| Compound | Space group | System | Theory | Remark | Result | expt. |
|---|---|---|---|---|---|---|
| W2CrSe4Te2 | P3m1 | - | HSE | not the ground state; doubtful | calculated minimum direct band gap 1.205 eV | - |
| K2BaSrI6 | #146 | -1.5% biaxial (0001) strain at constant perpendicular cell length | HSE | - | calculated minimum direct band gap 5.183 eV | - |
| Ga2Al3P4As | #44 | - | GW (G₀W₀@r2SCAN) | - | calculated minimum direct band gap 2.356 eV | - |
| Ba3Sr2SnS6 | #5 | - | DD-r2SCANH | - | calculated minimum direct band gap 3.460 eV | - |
| Sc2InN3 | #164 | +1% axial strain along [0001] at fixed cross-section | WC | - | calculated minimum direct band gap 1.986 eV | - |
| Mg2CdBN3 | #194 | - | TPSSh | - | calculated minimum direct band gap 0.396 eV | - |
| Rb2MgCdF6 | Fm-3m | - | r2SCAN+SOC | - | calculated minimum direct band gap 6.030 eV | - |
| ScZnRhO4 | #74 | - | HISS | - | calculated minimum direct band gap 3.737 eV | - |
| TiAuIn | #216 | - | DFT-LDA | - | calculated minimum direct band gap 0.791 eV | - |
| ScNbO4 (scandium niobate) | #36 | +0.8% (001) biaxial strain | GGA-PBEsol | - | calculated minimum direct band gap 2.814 eV | unstrained ScNbO4 (monoclinic wolframite-type, P2/c): band gap = 4.8 eV (powder, UV-vis diffuse reflectance) |
| Ba4N2FI | #166 | - | r²SCAN | - | calculated minimum direct band gap 1.261 eV | - |
| CdI2-type germanium diiodide | #164 | - | HSE | - | calculated minimum direct band gap 2.620 eV | band gap = 2.59 eV (optical measurement) |
| RbLiMgTe2 | I-4m2 | - | revM11 | - | calculated minimum direct band gap 7.367 eV | - |
| Ge2SiN4 | Imma | -0.75% biaxial strain in the (001) plane | PBEsol+D3(BJ) | - | calculated minimum direct band gap 2.401 eV | - |
| BF2 | P21/c | at 2 GPa | HSE06+D3 | doubtful: it relaxed to a cell whose proportions differ from the given one's by over 8% | calculated minimum direct band gap 6.903 eV | - |
| CsNaHgTe2 | I-4m2 | - | HSE | - | calculated minimum direct band gap 1.143 eV | - |
| La3CuSnSe7 | #173 | -2.4% (0001) biaxial strain | HSE | - | calculated minimum direct band gap 2.054 eV | - |
| VAsO5 (vanadyl arsenate) | #129 | cell parameters taken from VPO5 | GW (G₀W₀@HSE06) | - | calculated minimum direct band gap 4.922 eV | - |
| Mg4ZnSe5 | I4/m | - | HSE | - | calculated minimum direct band gap 2.220 eV; hole effective mass m_h* harmonically averaged over directions 0.549 m_0 | - |
| NaLaTi2O6 (sodium lanthanum titanate) | #12 | - | HSE | - | calculated minimum direct band gap 5.324 eV; hole effective mass m_h* harmonically averaged over directions 2.165 m_0 | - |
| Li4OCl2 | #139 | - | r²SCAN | - | calculated minimum direct band gap 6.339 eV | - |
| HfPbGe2O8 | #65 | - | r2SCAN0 | - | calculated minimum direct band gap 3.603 eV | - |
| GaAl2N2P | #8 | +1.2% (100) biaxial strain | MS0 | - | calculated minimum direct band gap 0.866 eV | - |
| NiAs-type magnesium telluride | - | - | RS-DDH | - | calculated minimum direct band gap 2.724 eV | MgTe (F-43m): band gap = 3.5 eV (quoted in the Experimental column of Table 1) |